According to r2SCAN, monoclinic AgAs2O6 (space group C2/m) has an atomic volume of 11.0 Å3/atom. According to r²SCAN+U, monoclinic Li5Fe2O8 (space group P2) has a mass density of 3.48 g/cm³ and a formation energy ΔEcp relative to the most competing phases of 125 meV per atom. At the HSEsol level, cubic Rb2AgGaBr6 (space group Fm-3m) shows an E_form of -1.21 eV/atom. At the PBE level, monoclinic RbGeCl3 (space group P21/m) shows a net magnetization of 0.00 μB/atom. According to rev-vdW-DF2, As2Te3 (space group Cc) has a computed E_gap of 0.00 eV. Measurements on As2Te3 (amorphous) find an optical gap of 0.82 eV (298 K, Tauc extrapolation, quadratic law, optical absorption). According to HSE06, rhombohedral Lu2PtHgSn2 (space group R3m) has a computed minimum direct energy gap of 0.60 eV, a mass density of 11.11 g/cm³ and a formation energy ΔEcp relative to the most competing phases of -42 meV per atom. According to HSE06, monoclinic TlIn5Se8 (space group C2/m) has a computed minimum direct energy gap of 1.92 eV. At the r2SCAN level, orthorhombic Mg3Pt5O12 (space group Pmmm) (no spin) shows an E_form of -1.30 eV/atom. According to r²SCAN+rVV10, tetragonal AgGdS2 (space group I41md) has an atomic volume of 22.1 Å3/atom. Experiment gives AgGdS2 (P21) a volume of 22.65 Å³/atom (diffraction). At the PBE level, ScTaCo2Sb2 (space group I-42d) shows a mass density of 8.99 g/cm³ and an E_coh of 5.21 eV/atom. At the HSE06 level, monoclinic LiNi2FeO4 (space group P2/c) shows a net magnetization of 0.62 μB/atom. According to PBE, orthorhombic CsB3O5 (space group Fdd2) has an atomic volume of 15.2 Å3/atom. In the lab, CsB3O5 (P212121) shows a volume of 13.35 Å³/atom (diffraction). At the r2SCAN level, KCo2Sn2 (space group I4/mmm) (no spin) shows a mass density of 5.75 g/cm³, an E_coh of 3.13 eV/atom and a total DOS at the Fermi energy of 0.90 per eV per atom. According to r²SCAN+rVV10, tetragonal Ba5In3 (space group I4/mcm) has a mass density of 4.77 g/cm³, a formation energy ΔEcp relative to the most competing phases of 35 meV per atom, an E_coh of 2.83 eV/atom and a total DOS at the Fermi energy of 0.95 per eV per atom. According to r2SCAN, Hg3O(SO4) (space group Cm) (no spin) has an E_form of -0.85 eV/atom. According to r2SCAN, KGdO2 (space group R-3m) has a max. atomic moment of 6.86 Bohr magnetons, a magnetization of 0.00 T and a ferromagnetic stabilization energy relative to the lowest competing magnetic order of -4 meV per magnetic atom. According to r2SCAN, tetragonal Li4VO4F (space group I-4) has a net magnetization of 0.00 μB/atom. According to PBE, AgYTe2 (space group P-421m) has an atomic volume of 30.0 Å3/atom. At the r²SCAN+rVV10 level, SrHgF4 (space group I41/amd) shows an atomic volume of 15.0 Å3/atom. At the PBEsol level, orthorhombic TiNb2Ru3As3 (space group Amm2) shows an atomic volume of 14.9 Å3/atom. At the r²SCAN+rVV10 level, rhombohedral Rb3K5Be8O12 (space group R3) shows a bulk modulus of 62 GPa. At the r2SCAN level, monoclinic CsV2O5 (space group P21/m) shows a mass density of 3.72 g/cm³, a formation energy ΔEcp relative to the most competing phases of 27 meV per atom and an E_coh of 5.61 eV/atom. Experimentally, CsV2O5 (monoclinic, P21/c) has a density of 3.87 g/cm³. According to r²SCAN+rVV10, orthorhombic K3TiS4 (space group Pmm2) has a computed E_gap of 1.09 eV. According to HSEsol, orthorhombic InAl2AsP2 (space group Cmc21) has an atomic volume of 22.4 Å3/atom. At the r2SCAN level, tetragonal CsVOF3 (space group P4bm) shows a mass density of 4.36 g/cm³, a formation energy ΔEcp relative to the most competing phases of 34 meV per atom and an E_coh of 4.87 eV/atom. At the PBE level, GdPt5 (space group P6/mmm) shows an E_form of -0.69 eV/atom. At the r2SCAN level, Cs5VP2Br2 (space group P42/mmc) shows an E_form of -1.03 eV/atom. At the r²SCAN+rVV10 level, rhombohedral V3AsCl3 (space group R-3m) shows a max. atomic moment of 2.48 Bohr magnetons and a magnetization of 0.00 T. At the PBEsol+DMFT at 600 K, paramagnetic level, orthorhombic RhGe3O8 (space group Cmmm) (double counting: following, kelvin: 600) shows a computed energy gap of the paramagnetic state from dynamical mean-field theory of 0.7 eV, a largest long-lived local moment along one axis in paramagnetic DMFT of 0.8 Bohr magnetons and a maximum DMFT instantaneous local moment √⟨m_z²⟩ of 1.41 Bohr magnetons. At the PBE level, orthorhombic Sc2NiSi (space group Amm2) shows a computed E_gap of 0.00 eV. According to HSE06, InAl4P5 (space group I-4) has a computed E_gap of 2.36 eV. According to GW (G0W0@r²SCAN), triclinic Be3P4O13 (space group P1) has a computed E_gap of 9.89 eV.